AgInTe₂ (I4̄2d, No. 122) (uniaxial strain ε = +2.25% along [110]) was studied in PET-MAD-S 1.6 (machine-learned potential) (remark: without LO-TO splitting), where its highest-frequency Γ mode without LO–TO splitting equals 162 cm^-1. As measured, unstrained AgInTe2 (I-42d) has a highest zone-centre phonon of 168 cm⁻¹ (far-infrared reflectivity).
Cd₄ZnS₄Te (Imm2, No. 44) was studied in PET-MAD-S 1.6 (machine-learned potential) (remark: without LO-TO splitting), where its highest-frequency Γ mode without LO–TO splitting equals 288 cm^-1.
Within GGA-PBEsol, CsZn4BiAs2 (P4/mmm) (remark: without LO-TO splitting) is found to have a highest-frequency Γ mode without LO–TO splitting of 208 cm^-1.
PbHg₃S₂Te₂ (Amm2, No. 38) was studied in GGA-PBEsol (remark: without LO-TO splitting), where its highest-frequency Γ mode without LO–TO splitting equals 274 cm^-1.
Pb4ZnTeSe4 (I4/m) was studied in r²SCAN (remark: without LO-TO splitting), where its highest-frequency Γ mode without LO–TO splitting equals 147 cm^-1.
Ru₇Cu (Cmm2, No. 35) was studied in GGA-PBEsol (remark: without LO-TO splitting), where its highest-frequency Γ mode without LO–TO splitting equals 267 cm^-1.
Within SevenNet-0 (machine-learned potential), Hf₂SnC MAX phase (P6₃/mmc, No. 194) (remark: without LO-TO splitting) is found to have a highest-frequency Γ mode without LO–TO splitting of 445 cm^-1.
Within r²SCAN, Cr₃Co₄Zn (R3̄m, No. 166) (remark: without LO-TO splitting) is found to have a highest-frequency Γ mode without LO–TO splitting of 283 cm^-1.
hexagonal-diamond Ge (P6₃/mmc, No. 194) (+2% strain along [11̄00], no Poisson relaxation) was studied in r²SCAN (remark: without LO-TO splitting), where its highest-frequency Γ mode without LO–TO splitting equals 292 cm^-1. Measurements on unstrained Ge (4-layer polytype, P63/mmc) find a highest zone-centre phonon of 299 cm⁻¹ (powder, Raman).
SnGe2 (Pnnm) was studied in HSE12s (remark: without LO-TO splitting), where its highest-frequency Γ mode without LO–TO splitting equals 249 cm^-1.
Within PET-OMAD-S (machine-learned potential), Y2AsSe (Pmmn) (remark: without LO-TO splitting) is found to have a highest-frequency Γ mode without LO–TO splitting of 216 cm^-1.
Within HSE03, RbCrF6 (R-3) (remark: doubtful; without LO-TO splitting) is found to have a highest-frequency Γ mode without LO–TO splitting of 679 cm^-1.
Sc₂N (P3̄m1, No. 164) (same cell size and shape as Sc₂O) was studied in SevenNet-l3i5 (machine-learned potential) (remark: without LO-TO splitting), where its highest-frequency Γ mode without LO–TO splitting equals 440 cm^-1.
RbKMg₂Sb₂ (P4mm, No. 99) was studied in MACE-MPA-0 (machine-learned potential) (remark: without LO-TO splitting), where its highest-frequency Γ mode without LO–TO splitting equals 227 cm^-1.
Within MACE-MPA-0+D3(BJ) (machine-learned potential), rhombohedral ErOF (remark: without LO-TO splitting) is found to have a highest-frequency Γ mode without LO–TO splitting of 491 cm^-1.
Within PET-OMat-S (machine-learned potential), SrPtZnAl2 (I4mm) (remark: without LO-TO splitting) is found to have a highest-frequency Γ mode without LO–TO splitting of 287 cm^-1.
Within SevenNet-l3i5 (machine-learned potential), Rh₂Ni₃ (Immm, No. 71) (-0.5% biaxial strain parallel to (100)) (remark: without LO-TO splitting) is found to have a highest-frequency Γ mode without LO–TO splitting of 238 cm^-1.
Within CHGNet 0.3.0 (machine-learned potential), Mg₂LaHgP₃ (P6₃/mmc, No. 194) (uniaxial strain ε = -1.2% along [112̄0]) (remark: without LO-TO splitting) is found to have a highest-frequency Γ mode without LO–TO splitting of 307 cm^-1.
ScAgSe₂ (P3m1, No. 156) was studied in PET-OMat-S (machine-learned potential) (remark: without LO-TO splitting), where its highest-frequency Γ mode without LO–TO splitting equals 252 cm^-1.
WAlN₂ (P3m1, No. 156) was studied in PET-MAD-S 1.6 (machine-learned potential) (remark: without LO-TO splitting), where its highest-frequency Γ mode without LO–TO splitting equals 841 cm^-1.
In5As3Sb2 (I-4m2) was studied in PET-OMAD-S+D3(BJ) (machine-learned potential) (remark: without LO-TO splitting), where its highest-frequency Γ mode without LO–TO splitting equals 216 cm^-1.
InGa₂BN₄ (R3m, No. 160) was studied in HSE (remark: without LO-TO splitting), where its highest-frequency Γ mode without LO–TO splitting equals 1158 cm^-1.
inverse perovskite Ca₃SnO was studied in GAM (remark: without LO-TO splitting), where its highest-frequency Γ mode without LO–TO splitting equals 269 cm^-1.
Within GGA-PBEsol, Ti2CuGe (P4/mmm) (remark: without LO-TO splitting) is found to have a highest-frequency Γ mode without LO–TO splitting of 327 cm^-1.
YWN₃ (R3c, No. 161) (P = 2.5 GPa) was studied in r²SCAN (remark: without LO-TO splitting), where its highest-frequency Γ mode without LO–TO splitting equals 997 cm^-1.
Sc₂HfSe₄ (Cmmm, No. 65) was studied in SevenNet-0 (machine-learned potential) (remark: without LO-TO splitting), where its highest-frequency Γ mode without LO–TO splitting equals 217 cm^-1.
SrSn₂N₂ (R3̄m, No. 166) was studied in SevenNet-l3i5+D3(BJ) (machine-learned potential) (remark: doubtful: it relaxed to a cell whose proportions differ from the given one's by over 8%; without LO-TO splitting), where its highest-frequency Γ mode without LO–TO splitting equals 462 cm^-1.
Ag3AsSe4 (P-43m) was studied in BLYP (remark: without LO-TO splitting), where its highest-frequency Γ mode without LO–TO splitting equals 185 cm^-1.
BS (Fmm2, No. 42) was studied in rVV10 (remark: without LO-TO splitting), where its highest-frequency Γ mode without LO–TO splitting equals 982 cm^-1. In experiments on BS (rhombohedral, gamma-GaS type, R-3m), the highest zone-centre phonon is 1047 cm⁻¹ (powder, 300 K, Raman spectroscopy).
Within Stillinger-Weber (force field), CdHg₅S₂Se₄ (P1, No. 1) (remark: without LO-TO splitting) is found to have a highest-frequency Γ mode without LO–TO splitting of 344 cm^-1.
LaHfSbO6 (P312) was studied in GGA-PBEsol (remark: without LO-TO splitting), where its highest-frequency Γ mode without LO–TO splitting equals 643 cm^-1.
Within GGA-PBEsol, Au₂ZnGa₂ (P3̄m1, No. 164) (same cell size and shape as Pt₂ZnGa₂) (remark: without LO-TO splitting) is found to have a highest-frequency Γ mode without LO–TO splitting of 233 cm^-1.